Calculated properties

beta-Ge3N4, (0001)-oriented surface, 6.2 Å thick film by PBEsol (remark: doubtful) -> mean distance to the closest neighbouring atom 1.784 Å, minimum atomic pair distance r_min 1.733 Å
cubic LiZnSb, S dopant on a Sb site, 1/8 substitution by r2SCAN -> cell length a 6.322 Å, average bond length at the dopant site (8 nearest neighbors) 2.636 Å, change in cell volume per atom -1.020 %
K2NO8I (I-4m2, #119) by r2SCAN -> calculated E_gap 0.00 eV
In3P2As (I-4m2, #119), (100)-oriented surface, 6.4 Å thick film by PBE -> ionization potential (IP) 5.07 eV
Al5P3As2 (R3m, #160) by PBEsol -> elastic tensor component C13 43.08 GPa, elastic tensor component C33 155.9 GPa, elastic tensor component C44 37.90 GPa, Voigt-Reuss-Hill Poisson ratio ν_VRH 0.273, empirically predicted hardness H_V 6.518 GPa, longitudinal acoustic velocity (polycrystalline average) 6.872 km/s
wolframite-type ScTaO4 (P2/c, #13) by r2SCAN -> mass per unit volume 6.841 g cm⁻³, mean distance to the closest neighbouring atom 1.957 Å, cell length a 4.816 Å, b lattice parameter 5.703 Å, lattice parameter c 5.125 Å, angle β between the conventional lattice vectors a and c 91.43 degrees
4H-Ge by PET-MAD-S 1.6+D3(BJ) (machine-learned potential) -> V/N 22.7 Å³ per atom; vs measured: Ge (Fd-3m): volume = 22.63 Å³/atom (diffraction)
L12 Fe3Pd (Pm-3m), (111) surface, 8.6 Å film by PBEsol -> DOS within ~0.2 eV of E_F 1.229 states/eV per atom, spin polarization P close to the Fermi level -77.96 %, maximum local spin moment 2.852 Bohr magnetons
Mg6CdHgF16 (C2/m, #12) by LDA (remark: doubtful: it includes the strain energy of another functional's geometry) -> formation enthalpy -3.28 eV per atom
baddeleyite-type TaNO, (001)-oriented surface, 7.7 Å thick film by rSCAN (remark: doubtful: it includes the strain energy of another functional's geometry) -> surface energy γ 1.80 J/m^2
Al2InB3As6 (Cm, #8) by PBEsol -> V/N 18.8 Å³ per atom
GaNbO4 (C2/m, #12), (110)-oriented surface, 7.2 Å thick film by r2SCAN (remark: doubtful: it includes the strain energy of another functional's geometry) -> surface energy γ 0.71 J/m^2
Al3Ni2 (R-3m, #166), (10-11)-oriented surface, 9.5 Å thick film by AM05 -> surface energy γ 1.77 J/m^2
TiGeSi (C2/c, #15), (001)-oriented surface, 4.3 Å thick film by PBEsol -> mean distance to the closest neighbouring atom 2.501 Å, extent of the slab's atomic coordinates along the surface normal 2.401 Å, minimum atomic pair distance r_min 2.400 Å
Zn2PI, sheet by PBE -> cell length a 4.089 Å, z_max − z_min of the atomic positions 3.854 Å
Hf2ZrS6 (C2/m, #12) by PBE+D3(BJ) -> lowest ω_opt(Γ) (< 0 if imaginary) 56.28 cm⁻¹
In2GaSe3 (P1), sheet, 1 layer by LDA -> CBM depth below vacuum 4.55 eV
GaSe, neutral vacant Se site in a sheet, 36 atoms per supercell by revPBE+D3(BJ) -> CBM depth below vacuum 4.22 eV
Au, (111)-oriented film, around 12 Å in thickness by PBEsol -> electron work function 5.30 eV
Na2LiRh3O6 (C2/m, #12), (010)-oriented surface, 4.7 Å thick film by revPBE -> electron work function 3.23 eV
BaMgF2Cl2 (Cm, #8), Se dopant on a Cl site (site 2 of 4), 1/8 substitution by PBE -> total spin moment m_s of the cell 0.999 Bohr magnetons, maximum local spin moment 0.431 Bohr magnetons
GeSb2Se4 (R3m, #160) by LAK -> hole effective mass (harmonic mean over directions) 0.616 m_0
IrPtGeSi (P21/m, #11) by PBEsol -> DOS within ~0.2 eV of E_F 0.153 states/eV per atom
ScGaO3 (C2/m, #12), (001)-oriented surface, 5.9 Å thick film by LDA -> calculated lowest direct bandgap 2.450 eV
Si3Ge3N8 (R-3m, #166) by SevenNet-0 (machine-learned potential) -> Voigt–Reuss–Hill shear modulus 158.5 GPa, isotropic Young's modulus in the Voigt–Reuss–Hill (VRH) scheme 400.1 GPa, maximum zone-centre vibrational frequency of the computational cell 846.0 cm⁻¹, ΔH_mix relative to Ge3N4 (Fd-3m) and Si3N4 (Fd-3m) 76.16 meV/atom
GeSn4 (C2/m, #12) by rev-vdW-DF2 -> DOS within ~0.4 eV of E_F 0.099 states/eV per atom
NbVSn2O8 (Immm, #71) by r2SCAN -> V/N 11.7 Å³ per atom
rock-salt NiO by PBE (remark: not the ground state; doubtful) -> DOS within ~0.4 eV of E_F 0.586 states/eV per atom
TiMoC (P3m1, #156) by SevenNet-0 (machine-learned potential) -> elastic tensor component C44 82.36 GPa, Voigt-Reuss-Hill Poisson ratio ν_VRH 0.304, longitudinal acoustic velocity (polycrystalline average) 6.943 km/s, transverse sound velocity v_t of the polycrystalline aggregate 3.682 km/s, Θ_D (elastic) 523.3 K
LiMgPtSn (F-43m, #216) by SevenNet-l3i5 (machine-learned potential) -> formation enthalpy -0.67 eV per atom
InScS3 (P63/mmc, #194), neutral In interstitial, 30 atoms per supercell, pure elements as reference by SevenNet-0 (machine-learned potential) -> formation energy -0.09 eV
Ni (Fm-3m), (111) surface, 10.0 Å film by PW91 -> net magnetization 0.64 μB/atom